Calculated properties

formula  space group  system  theory  incompressibility [GPa]  lab value
Y2O3  Pbcn  -  r2SCAN+rVV10  161  Y2O3 (cubic, Ia-3): bulk modulus 150 GPa
CrCdTe₂  R3m  -  PET-OMat-S (machine-learned potential)  38  -
t-HfO₂  -  -  DFT (PBE)  184  HfO2 (PbCl2 type, Pnma): bulk modulus 340 GPa
ordered Hf₀.₇₅Zr₀.₂₅N  Pm3̄m  -  DFT (PBE)  265  -
Pr  Fm3̄m  -  MACE-MPA-0 (machine-learned potential)  31  Pr (P63/mmc): bulk modulus 30.6 GPa
CaIn  Pm3̄m  -  DFT (PBE)  34  -
Pt₂PdTiSi₄  Pm  -  PET-OMat-S (machine-learned potential)  147  -
FeCoNi₆  P4/mmm  -  MEAM (force field)  190  -
CdAl3  P-6m2  -  PET-MAD-S 1.6 (machine-learned potential)  76  -
Li₂CrF₆  P4₂/mnm  -  PET-OMat-S (machine-learned potential)  50  -
Ge₁₁Si  P3m1  -  DFT (PBE)  61  -
BAlP2  P-4m2  -  DFT (PBEsol)  116  -
MgMn₃S₄  P4̄m2  -  SevenNet-0 (machine-learned potential)  55  -
CdBrI  P-4m2  -  DFT-LDA  22  -
Ca6SnSiN2  Fm-3m  -  DFT (PBEsol)  60  -
IrNi₃GeSi₃  Pm  -  MACE-MPA-0 (machine-learned potential)  162  -
Y₄PSe₃  Pm3̄m  on the lattice of Y4PTe3  DFT (PBE)  38  -
Al₃SbAs₂  P3m1  -  SevenNet-0 (machine-learned potential)  59  -
ordered Ba₀.₅Ca₀.₅ZrO₃  Pmm2  -  rigid-ion Morse (force field)  170  -
Ca₂NiWO₆  Fm3̄m  -  DFT (PBEsol)  169  -
RuFe₃C₄  R3  -  PET-OMat-S (machine-learned potential)  200  -
CdZnSe2  R3m  -  Stillinger-Weber (force field)  60  -
CaTiO₃  Pm3̄m  on the lattice of SrTiO3  DFT (PBEsol)  159  unstrained CaTiO3 (Pnma): bulk modulus 180.6 GPa (X-ray diffraction in a diamond-anvil cell)
Zr₄CdSnC₂  P6̄m2  -  SevenNet-l3i5 (machine-learned potential)  106  -
LiRhZn₂  Fm3̄m  -  r2SCAN meta-GGA  117  -
Rb2SeBr6  Fm-3m  -  PET-OMAD-S (machine-learned potential)  13  -
marcasite FeTe₂  -  -  PET-MAD-S 1.6 (machine-learned potential)  93  -
MgCdZnTe₃  P3m1  -  PET-OMAD-S+D3(BJ) (machine-learned potential)  45  -
La₂Pt₂GaAs  Imm2  -  SevenNet-0 (machine-learned potential)  94  -
B4 MgO  -  -  SevenNet-0 (machine-learned potential)  109  MgO (periclase, Fm-3m): bulk modulus 160 GPa (isothermal)
Co₂RuCu  P6̄m2  -  MACE-MPA-0 (machine-learned potential)  185  -
Y₃Sc₂AlN₆  P3m1  -  PET-OMat-S (machine-learned potential)  173  -